First-principles data

Ta3AlC2 (P63/mmc) / PET-OMAD-S (machine-learned potential) / ΔE_f -0.63 eV/atom
corundum-type In2O3 (R-3c), +2.4% biaxial strain in the (0001) plane / LAK / cell volume per atom 13.5 Å³/atom [measured: unstrained In2O3 (R-3c): volume 12.61 Å³/atom (diffraction)]
Ta-Nb-Ru compound TaNbRu2 (I4/mmm, tetragonal) / LAK / ΔE_f -0.33 eV/atom
Na3SI (R3m, rhombohedral) / PET-OMat-S (machine-learned potential) / cell volume per atom 30.2 Å³/atom